Computed values

Within HSE03, orthorhombic PdY [Cmcm, #63] (+1.2% [010] uniaxial strain) (remark: without LO-TO splitting) is found to have a highest-frequency Γ mode without LO–TO splitting of 162 cm^-1.
L12 Ni3Ti was studied in DFT (PBEsol), where its atomic volume equals 11.3 Å^3/atom. Experiment gives Ni3Ti (P63/mmc) a volume of 11.67 Å³/atom (diffraction).
trigonal Pt2LaCaAs2 [P-3m1, #164] was studied in DFT (PBEsol), where its bulk modulus equals 95 GPa.
WTaTiC3 [P-6] was studied in DFT (PBEsol), where its minimum optical phonon frequency ω_min at the Γ point (imaginary modes negative) equals 106.7 cm^-1.
Within DFT (PBEsol), YSc2InN [P4/mmm] (remark: without LO-TO splitting) is found to have a highest-frequency Γ mode without LO–TO splitting of 482 cm^-1.
cubic FeCrTa2 [Fm-3m, #225] (under biaxial strain of +3% in the (001) plane) was studied in DFT (PBEsol), where its average DOS within approximately ±0.2 eV of the Fermi level equals 0.564 states/eV per atom, its Fermi velocity averaged over the Fermi surface equals 2.692 10⁵ m/s, its E(ε) − E(0) equals 39.45 meV atom⁻¹ and its average in-plane normal stress (+ tensile, − compressive) equals 14.26 GPa.
monoclinic Hg2Li2TeSe [C2/m, #12] was studied in DFT (PBEsol), where its polycrystalline shear modulus in the Voigt-Reuss-Hill approximation equals 9.33 GPa, its Young's modulus (Voigt–Reuss–Hill average) equals 24.31 GPa, its ν (Hill average) equals 0.302, its aggregate compressional wave velocity V_P equals 2.191 km s⁻¹ and its v_t (polycrystal) equals 1.166 km s⁻¹.
trigonal La2CF2 [P-3m1, #164] was studied in rVV10, where its hole effective mass (harmonic mean over directions) equals 3.382 m₀, its polycrystalline shear modulus in the Voigt-Reuss-Hill approximation equals 46.38 GPa, its Young's modulus (Voigt–Reuss–Hill average) equals 120.1 GPa, its elastic tensor component C11 equals 161.1 GPa and its elastic tensor component C12 equals 72.76 GPa.